Computed values

crystal  symmetry  system  functional  result  observed
ZnRhDy  #62  -  r2SCAN  formation energy per atom -0.79 eV/atom  -
In16OsNb15O48  R3  -  r²SCAN+rVV10  volume per atom 15.7 Å^3/atom  -
AlZnAg2F7  #74  -  r²SCAN+rVV10  conduction-band density of states effective mass 0.53 m_0; DOS effective mass md* for holes 20.42 m_0; smallest splitting between the lowest and next conduction bands near the conduction band minimum 3.35 eV; effective electron mass mn* in the direction of lowest mass 0.53 m_0; effective electron mass mn* in the direction of largest mass 0.54 m_0; magnitude of the exchange splitting of the conduction band edge 0.00 eV  -
BiRhDy  #189  -  r²SCAN+rVV10  ρ_calc 12.08 g/cm³; formation energy ΔEcp relative to the most competing phases -43 meV/atom; total DOS at the Fermi energy 0.49 per eV per atom  -
Bi4MgO8  P-1  -  r2SCAN  bulk modulus B0 88 GPa  -
Cu2TiAl  Fm-3m  -  r2SCAN  volume per atom 13.4 Å^3/atom  volume 13.66 Å³/atom (diffraction)
AlGaZnO4  #74  Cr on the Ga site  the study of a defect in HSE06 (with r²SCAN's lattice and size correction)  donor level below the CBM (HSE06) 3.87 eV; deepest defect level from the nearest band edge (HSE06) 1.24 eV  -
W4Ta3(110) surface  #139  -  r2SCAN  surface energy 3.18 J/m2  -
strontium bromide iodide  #62  -  HSE06  computed Eg 4.57 eV  optical gap 5.7 eV (78 K)
MgSiO3  Pbcn  -  r2SCAN  bulk modulus B0 116 GPa  bulk modulus 112 GPa (protoenstatite, 298 K, adiabatic)
BiLiSiO4  #62  -  r2SCAN  bulk modulus B0 72 GPa  -
Ge3Si  #115  interstitial Zn atom  the study of a defect (r²SCAN, against HSE06's band edges)  E_f(defect) at EF = (EV + EC)/2 for the most favorable chemical potentials 2.55 eV; ΔEf of the interstitial (EF at mid-gap, μ of the pure element) 2.55 eV  -